Computed values

When 1T-HfSe2 (biaxial ε∥ = -2.4%, (0001) plane) is calculated with r²SCAN+D3(BJ)+SOC, the atomic volume is 24 Å³/atom.
When hcp Fe in P63/mmc is calculated with DFT (LDA) (remark: without LO-TO splitting), the maximum zone-center phonon frequency (no LO-TO splitting) is 352 cm-1.
We ran PET-OMat-S (machine-learned potential) on tetragonal SrMgPtGe2 in I-4m2 and found that its elastic stiffness coefficient c44 is 46.79 GPa, its Voigt-Reuss-Hill Poisson ratio ν_VRH is 0.259, its longitudinal acoustic velocity (polycrystalline average) is 4.127 km s⁻¹, its transverse sound velocity vt of the polycrystalline aggregate is 2.355 km s⁻¹ and its Debye characteristic temperature from elastic data is 282.6 K.
When rhombohedral MgGeO3 in R32 is calculated with PBEsol+D3(BJ) (remark: doubtful: it includes the strain energy of another functional's geometry), the ΔEf is -2.2 eV/atom. As measured, MgGeO3 (phase not stated) has a formation enthalpy of -2.5046 eV/atom (298 K).
When NaLi2KI4 in I-42m is calculated with DFT (r2SCAN), the ΔEf is -1.5 eV/atom.
When trigonal PbSe in P3m1 is calculated with rVV10 (remark: without LO-TO splitting), the maximum zone-center phonon frequency (no LO-TO splitting) is 111 cm-1. As measured, PbSe (Fm-3m) has a zone-centre TO phonon of 5.4 meV (far-infrared reflection).
We ran hybrid DFT (HSE06) on LiHfIrGe in F-43m (+1.5% shear strain between [001] and [110]) and found that its calculated Eg is 1.9 eV.
When monoclinic Sc6As2PSe3 in C2/m ([100] axis strained uniaxially by +1.2%) is calculated with DFT (r2SCAN), the lattice constant a is 12.30 Å, the lattice parameter b is 5.422 Å, the unit-cell parameter c is 7.656 Å, the density is 4.711 g/cm³, the nearest-neighbor distance averaged over all atoms is 2.692 Å and the minimum distance from P to its nearest neighbors is 2.663 Å.
We ran rVV10 on 1T-PdSe2 (at 2 GPa) and found that its density of states within about 0.2 eV of the Fermi energy is 0.435 states/eV per atom and its average vF is 5.518 10⁵ m/s.
When Ta2NbAsB2 in Amm2 is calculated with TM, the density of states within about 0.2 eV of the Fermi energy is 0.754 states/eV per atom.
When orthorhombic SiO2 in Ibam is calculated with rigid-ion Morse (force field), the atomic volume is 12 Å³/atom. Experimentally, SiO2 (P3121) has a volume of 12.56 Å³/atom (diffraction).
When tetragonal Ca2PtIn in P4/mmm is calculated with DFT (LDA), the atomic volume is 23 Å³/atom.
When Hf3ZrAu4Al4 in Imm2 is calculated with DFT (r2SCAN) (remark: doubtful: the cells may differ in a second way, such as a distortion that only some of them made, so their differences needn't come from the stated change), the nearest-neighbor distance averaged over all atoms is 2.693 Å.
We ran rev-vdW-DF2 on monoclinic Bi2S2Te in C2/m (remark: doubtful) and found that its electron effective mass is 0.15 m_0.
We ran DFT (PBEsol) on monoclinic ordered GaSb0.5As0.5 in Cm and found that its atomic volume is 26 Å³/atom.
When tetragonal Ti4Co2Al3Ga3 in I4/mmm is calculated with r²SCAN+rVV10, the atomic volume is 14 Å³/atom.